Formula  Symmetry  Case  Theory  Remark  Work function [eV]  lab value
(100)-oriented orthorhombic aluminium antimonide surface  Cmcm  film 10.9 angstroms in thickness  DFT-LDA  -  4.7  AlSb (zincblende, F-43m): work function = 4.86 eV
(001)-oriented monoclinic Ru₃Ga₄ surface  C2/m  film 14.3 angstroms in thickness  DFT (PBE)  -  4.3  -
(112̄0)-oriented rhombohedral AlTaCSi surface  R3m  film 7.6 angstroms in thickness  AM05  -  3.9  -
tungsten silicide  -  (001) film, about 8 Å thick, with germanium in place of the outermost silicon  DFT (r2SCAN)  -  4.6  -
monoclinic HfSnS₂Se₂  P2/m  sheet, 3-layer slab  PBE+D3(BJ)  -  6.1  -
(100)-oriented monoclinic Sr₂LaTaAs₄ surface  C2/m  film 21.4 angstroms in thickness  DFT (PBE)  -  1.8  -
(100)-oriented orthorhombic AgCuNiSn surface  Pmn2₁  film 4.5 angstroms in thickness  DFT (PBE)  -  4.3  -
(001)-oriented orthorhombic MoCr₂Si₆ surface  C222  film 19.3 angstroms in thickness  DFT (PBEsol)  doubtful  4.3  -
(110)-oriented orthorhombic CoNiGeSi surface  Pmm2  film 6.7 angstroms in thickness  DFT (PBEsol)  -  4.8  -
LaSb2  Cmce  (110) surface, 9.0 Å film  DFT (PBE)  doubtful  3.2  -
(001)-oriented C54-titanium disilicide surface  -  film 10.7 angstroms in thickness  DFT (PBE)  -  3.7  TiSi2 (Fddd): work function = 3.95 eV
(110)-oriented B2 PtAl surface  -  film 4.3 angstroms in thickness  DFT-LDA  -  5.0  -
Sn₃GeTe₂S₂Se₄  -  sheet  HSEsol  doubtful: this k-mesh is coarse for a metal  5.1  -
(112̄0)-oriented hexagonal WCo surface  P6̄m2  film 5.4 angstroms in thickness  RPBE  -  4.1  -
Sn3C2Ge  P3m1  (11-20) surface, 5.7 Å film  DFT (PBE)  -  4.3  -
(010)-oriented orthorhombic CoNiB surface  Ima2  film 7.4 angstroms in thickness  DFT (PBE)  -  3.9  -
L12 Fe3Ga  Pm-3m  (111) surface, 6.3 Å film  DFT-LDA  -  5.2  -
GeSb₂SeTe₃  -  point defect I_Se in a sheet, 1-in-4 replacement  DFT (PBE)  doubtful  4.7  -
trigonal HfSeTe  P3m1  sheet, 3-layer slab  vdW-DF-cx  doubtful  5.0  -
(110)-oriented tetragonal In₂TeSe surface  P4/mmm  film 6.1 angstroms in thickness  DFT (PBE)  -  4.5  -
hexagonal tantalum(IV) selenide  P6₃/mmc  sheet, 3-layer slab  DFT-LDA  -  5.7  TaSe2 (P63/mmc): work function = 5.5 eV (film, 4 layers, in-situ ultraviolet photoemission)
elemental antimony  -  (0001) film, about 15 Å thick, with bismuth in place of the outermost antimony  AM05  -  3.6  -
(110)-oriented tetragonal TaRuNiAl surface  P4mm  film 8.6 angstroms in thickness  DFT (PBEsol)  -  4.5  -
(112̄0)-oriented hexagonal BaSn₅ surface  P6/mmm  film 5.3 angstroms in thickness  DFT (PBEsol)  doubtful  3.5  -